Calculated properties

Al2Se3 in Cc was studied in PBEsol+D3(BJ), where its cell volume per atom equals 23.3 A^3/atom. As measured, it has a volume of 24.63 Å³/atom (diffraction).
Within MACE-MPA-0 (machine-learned potential), NiRhAl2 in I-4m2 (remark: without LO-TO splitting) is found to have a highest Γ-point phonon frequency of 326 cm-1.
Within PBEsol, TiO2 in C2/m is found to have a static dielectric constant κ of 55.2. Experimentally, TiO2 (rutile, P42/mnm) has a static permittivity of 100 (static).
NbMo in C2/m was studied in PBEsol, where its cell volume per atom equals 16.3 A^3/atom.
ordered RbTa0.75Nb0.25O3 in Im-3m was studied in PBEsol, where its arithmetic mean of the Voigt and Reuss shear moduli equals 129.7 GPa, its Hill Young's modulus E_H equals 319.1 GPa, its C11 equals 421.8 GPa, its C12 equals 84.68 GPa and its C44 equals 108.7 GPa.
Within PBEsol, ordered In0.6Al0.4P0.4As0.6 in R3m is found to have a formation energy of -0.29 eV/atom.
TiTaCu in P4/nmm was studied in PBEsol (remark: without LO-TO splitting), where its highest Γ-point phonon frequency equals 259 cm-1.
Cs2RbKCl4 in P2/m was studied in PET-MAD-S 1.6+D3(BJ) (machine-learned potential), where its cell volume per atom equals 37.0 A^3/atom.